[r2SCAN meta-GGA] InVO4 (I41/amd, No. 141) (remark: without LO-TO splitting): ω_max(Γ) = 927 cm^-1; vs experiment: InVO4 (Cmcm): highest zone-centre phonon = 918 cm⁻¹ (Raman)
[r2SCAN meta-GGA] Li2ZrN2 (P-3m1, No. 164) (remark: without LO-TO splitting): ω_max(Γ) = 639 cm^-1
[DFT (PBEsol)] PbZrS3 (Pnma, No. 62) (remark: without LO-TO splitting): ω_max(Γ) = 397 cm^-1
[r2SCAN+rVV10] KF3 (R-3m, No. 166) (remark: without LO-TO splitting): ω_max(Γ) = 481 cm^-1
[r2SCAN+rVV10] montroydite (HgO) (Pnma) (remark: without LO-TO splitting): ω_max(Γ) = 588 cm^-1
[r2SCAN+rVV10] Cs2I3Br (C2/m, No. 12) (remark: without LO-TO splitting): ω_max(Γ) = 150 cm^-1
[r2SCAN+rVV10] LiBaF3 (Pm-3m, No. 221) (remark: without LO-TO splitting): ω_max(Γ) = 393 cm^-1
[r2SCAN meta-GGA] KNa2B3O6 (P21/c, No. 14) (remark: without LO-TO splitting): ω_max(Γ) = 1573 cm^-1
[r2SCAN+rVV10] Tl2Sn2Te3 (C2/m, No. 12) (remark: without LO-TO splitting): ω_max(Γ) = 147 cm^-1
[r2SCAN+rVV10] RbNaAl2Te4 (I422) (remark: without LO-TO splitting): ω_max(Γ) = 344 cm^-1
[r2SCAN+rVV10] I-Cu2WS4 (remark: without LO-TO splitting): ω_max(Γ) = 462 cm^-1
[r2SCAN meta-GGA] Rb2WO4 (C2/m, No. 12) (remark: without LO-TO splitting): ω_max(Γ) = 938 cm^-1
[r2SCAN+rVV10] CaPb2Cl6 (Immm, No. 71) (remark: without LO-TO splitting): ω_max(Γ) = 217 cm^-1
[r2SCAN+rVV10] PbF2 (Fm-3m) (remark: without LO-TO splitting): ω_max(Γ) = 256 cm^-1; vs experiment: highest zone-centre phonon = 257 cm⁻¹ (300 K, Raman scattering)
[r2SCAN+rVV10] Rb2AuBi (Cmcm, No. 63) (remark: without LO-TO splitting): ω_max(Γ) = 151 cm^-1
[r2SCAN meta-GGA] LiBaSb (P63/mmc, No. 194) (remark: without LO-TO splitting): ω_max(Γ) = 325 cm^-1